[r²SCAN] ScAgTe2O8 (space group Cmmm) (remark: may be too low, without LO-TO splitting): largest phonon frequency in the Brillouin zone = 780 1/cm
[r²SCAN] K2LiN3H6 (space group P42/m): largest phonon frequency in the Brillouin zone = 3457 1/cm, ⟨ωph⟩ = 906 1/cm, TD derived from the average phonon frequency = 1738 K, largest phonon DOS gap = 1788 1/cm, energy of zero-point lattice vibrations = 168.5 meV per atom, constant-volume specific heat (Cv, 298 K) = 1.42 J/g·K
[r²SCAN] ScP5 (space group P21/m): largest phonon frequency in the Brillouin zone = 511 1/cm, ⟨ωph⟩ = 287 1/cm, TD derived from the average phonon frequency = 550 K, largest phonon DOS gap = 80 1/cm, energy of zero-point lattice vibrations = 53.3 meV per atom, constant-volume specific heat (Cv, 298 K) = 0.627 J/g·K
[r2SCAN+U] MoCaO3 (space group P21/c): largest phonon frequency in the Brillouin zone = 747 1/cm, ⟨ωph⟩ = 339 1/cm, TD derived from the average phonon frequency = 650 K, largest phonon DOS gap = 64 1/cm, energy of zero-point lattice vibrations = 63.0 meV per atom, constant-volume specific heat (Cv, 298 K) = 0.534 J/g·K
[r²SCAN] Sr3ErRhO6 (space group R-3c): largest phonon frequency in the Brillouin zone = 604 1/cm, highest long-wavelength LO phonon frequency ωLO = 604 1/cm, ⟨ωph⟩ = 291 1/cm, TD derived from the average phonon frequency = 558 K, largest phonon DOS gap = 19 1/cm, energy of zero-point lattice vibrations = 54.1 meV per atom
[r²SCAN] TaBiBaO6 (space group P-31c): largest phonon frequency in the Brillouin zone = 714 1/cm
[r²SCAN] RuMgSbO6 (space group P42nm): largest phonon frequency in the Brillouin zone = 791 1/cm, ⟨ωph⟩ = 404 1/cm, TD derived from the average phonon frequency = 775 K, largest phonon DOS gap = 17 1/cm, energy of zero-point lattice vibrations = 75.2 meV per atom, constant-volume specific heat (Cv, 298 K) = 0.473 J/g·K
[r2SCAN+U] TiFe2Ba3O9 (space group P63mc): largest phonon frequency in the Brillouin zone = 768 1/cm, ⟨ωph⟩ = 305 1/cm, TD derived from the average phonon frequency = 586 K, largest phonon DOS gap = 27 1/cm, energy of zero-point lattice vibrations = 56.8 meV per atom, constant-volume specific heat (Cv, 298 K) = 0.427 J/g·K
[r²SCAN] GaCaAs (space group Pnma) (remark: has imaginary modes; may be too low, without LO-TO splitting): largest phonon frequency in the Brillouin zone = 245 1/cm
[r²SCAN] PtS (space group P42/m): largest phonon frequency in the Brillouin zone = 443 1/cm, ⟨ωph⟩ = 244 1/cm, TD derived from the average phonon frequency = 468 K, largest phonon DOS gap = 154 1/cm, energy of zero-point lattice vibrations = 45.3 meV per atom, constant-volume specific heat (Cv, 298 K) = 0.191 J/g·K
[r²SCAN] AuLaO2 (space group Immm): largest phonon frequency in the Brillouin zone = 670 1/cm, highest long-wavelength LO phonon frequency ωLO = 670 1/cm, ⟨ωph⟩ = 253 1/cm, TD derived from the average phonon frequency = 486 K, largest phonon DOS gap = 64 1/cm, energy of zero-point lattice vibrations = 47.1 meV per atom
[r²SCAN] In8RhLa2 (space group P4/mmm): largest phonon frequency in the Brillouin zone = 177 1/cm, ⟨ωph⟩ = 103 1/cm, TD derived from the average phonon frequency = 197 K, largest phonon DOS gap = 0 1/cm, energy of zero-point lattice vibrations = 19.1 meV per atom, constant-volume specific heat (Cv, 298 K) = 0.206 J/g·K
[r²SCAN] Zr5Te4 (space group I4/m): largest phonon frequency in the Brillouin zone = 213 1/cm, ⟨ωph⟩ = 141 1/cm, TD derived from the average phonon frequency = 270 K, largest phonon DOS gap = 0 1/cm, energy of zero-point lattice vibrations = 26.2 meV per atom, constant-volume specific heat (Cv, 298 K) = 0.223 J/g·K
[r²SCAN] BiLuO3 (space group Pnma): largest phonon frequency in the Brillouin zone = 595 1/cm, highest long-wavelength LO phonon frequency ωLO = 595 1/cm, ⟨ωph⟩ = 264 1/cm, TD derived from the average phonon frequency = 506 K, largest phonon DOS gap = 25 1/cm, energy of zero-point lattice vibrations = 49.0 meV per atom
[r²SCAN] Lu6WO12 (space group R-3): largest phonon frequency in the Brillouin zone = 808 1/cm, ⟨ωph⟩ = 329 1/cm, TD derived from the average phonon frequency = 632 K, largest phonon DOS gap = 97 1/cm, energy of zero-point lattice vibrations = 61.3 meV per atom, constant-volume specific heat (Cv, 298 K) = 0.262 J/g·K
[r²SCAN] NaOsO3 (space group Pnma): largest phonon frequency in the Brillouin zone = 810 1/cm, ⟨ωph⟩ = 343 1/cm, TD derived from the average phonon frequency = 658 K, largest phonon DOS gap = 135 1/cm, energy of zero-point lattice vibrations = 63.8 meV per atom, constant-volume specific heat (Cv, 298 K) = 0.374 J/g·K; vs experimental value: Debye temperature 462 K (from the low-temperature heat capacity, on a compressed powder)
[r2SCAN+rVV10] HgNa4As2 (space group R-3m): largest phonon frequency in the Brillouin zone = 259 1/cm, highest long-wavelength LO phonon frequency ωLO = 259 1/cm, ⟨ωph⟩ = 129 1/cm, TD derived from the average phonon frequency = 248 K, largest phonon DOS gap = 8 1/cm, energy of zero-point lattice vibrations = 24.1 meV per atom
[r²SCAN] ZnNbO3F (space group C2/m): largest phonon frequency in the Brillouin zone = 1015 1/cm, highest long-wavelength LO phonon frequency ωLO = 1015 1/cm, ⟨ωph⟩ = 343 1/cm, TD derived from the average phonon frequency = 659 K, largest phonon DOS gap = 49 1/cm, energy of zero-point lattice vibrations = 63.9 meV per atom
[r²SCAN] AgBa2O2F (space group R-3m): largest phonon frequency in the Brillouin zone = 585 1/cm, highest long-wavelength LO phonon frequency ωLO = 585 1/cm, ⟨ωph⟩ = 193 1/cm, TD derived from the average phonon frequency = 371 K, largest phonon DOS gap = 77 1/cm, energy of zero-point lattice vibrations = 36.0 meV per atom
[r2SCAN+rVV10] C5H9N2O8Tm (space group C2221): largest phonon frequency in the Brillouin zone = 3476 1/cm, highest long-wavelength LO phonon frequency ωLO = 3476 1/cm, ⟨ωph⟩ = 993 1/cm, TD derived from the average phonon frequency = 1904 K, largest phonon DOS gap = 1197 1/cm, energy of zero-point lattice vibrations = 184.6 meV per atom
[r²SCAN] K2PdO2 (space group Immm): largest phonon frequency in the Brillouin zone = 604 1/cm, highest long-wavelength LO phonon frequency ωLO = 604 1/cm, ⟨ωph⟩ = 243 1/cm, TD derived from the average phonon frequency = 466 K, largest phonon DOS gap = 107 1/cm, energy of zero-point lattice vibrations = 45.2 meV per atom
[r²SCAN] TiMg3SrN4 (space group Cm): largest phonon frequency in the Brillouin zone = 800 1/cm, highest long-wavelength LO phonon frequency ωLO = 800 1/cm, ⟨ωph⟩ = 377 1/cm, TD derived from the average phonon frequency = 724 K, largest phonon DOS gap = 0 1/cm, energy of zero-point lattice vibrations = 70.2 meV per atom
[r2SCAN+rVV10] CuAlP2S6 (space group R3): largest phonon frequency in the Brillouin zone = 602 1/cm, highest long-wavelength LO phonon frequency ωLO = 591 1/cm, ⟨ωph⟩ = 278 1/cm, TD derived from the average phonon frequency = 534 K, largest phonon DOS gap = 74 1/cm, energy of zero-point lattice vibrations = 51.8 meV per atom
[r2SCAN+U] SrNiTiP3O12 (space group R3) (remark: has imaginary modes; may be too low, without LO-TO splitting): largest phonon frequency in the Brillouin zone = 1186 1/cm
[r²SCAN] Y2CSe (space group R-3m) (remark: may be too low, without LO-TO splitting): largest phonon frequency in the Brillouin zone = 530 1/cm
[r²SCAN] TiNa2OS2 (space group P21/c): largest phonon frequency in the Brillouin zone = 811 1/cm, ⟨ωph⟩ = 243 1/cm, TD derived from the average phonon frequency = 465 K, largest phonon DOS gap = 123 1/cm, energy of zero-point lattice vibrations = 45.1 meV per atom, constant-volume specific heat (Cv, 298 K) = 0.747 J/g·K
[r²SCAN] EuSeO3Cl (space group Pnma): largest phonon frequency in the Brillouin zone = 869 1/cm, highest long-wavelength LO phonon frequency ωLO = 869 1/cm, ⟨ωph⟩ = 287 1/cm, TD derived from the average phonon frequency = 551 K, largest phonon DOS gap = 130 1/cm, energy of zero-point lattice vibrations = 53.5 meV per atom
[r²SCAN] VAsO4 (space group P21/c): largest phonon frequency in the Brillouin zone = 981 1/cm, highest long-wavelength LO phonon frequency ωLO = 981 1/cm, ⟨ωph⟩ = 412 1/cm, TD derived from the average phonon frequency = 791 K, largest phonon DOS gap = 100 1/cm, energy of zero-point lattice vibrations = 76.6 meV per atom
[r²SCAN] TiAg2BaO4 (space group I222): largest phonon frequency in the Brillouin zone = 723 1/cm, highest long-wavelength LO phonon frequency ωLO = 723 1/cm, ⟨ωph⟩ = 259 1/cm, TD derived from the average phonon frequency = 498 K, largest phonon DOS gap = 157 1/cm, energy of zero-point lattice vibrations = 48.2 meV per atom
[r2SCAN+rVV10] CaLaAgTe3 (space group P21/m): largest phonon frequency in the Brillouin zone = 214 1/cm, highest long-wavelength LO phonon frequency ωLO = 214 1/cm, ⟨ωph⟩ = 106 1/cm, TD derived from the average phonon frequency = 204 K, largest phonon DOS gap = 7 1/cm, energy of zero-point lattice vibrations = 19.8 meV per atom
[r2SCAN+rVV10] Sb4Te3 (space group R-3m) (remark: may be too low, without LO-TO splitting): largest phonon frequency in the Brillouin zone = 177 1/cm
[r2SCAN+rVV10] V2MnSe4S2 (space group R3m): largest phonon frequency in the Brillouin zone = 357 1/cm, ⟨ωph⟩ = 198 1/cm, TD derived from the average phonon frequency = 379 K, largest phonon DOS gap = 0 1/cm, energy of zero-point lattice vibrations = 36.8 meV per atom, constant-volume specific heat (Cv, 298 K) = 0.384 J/g·K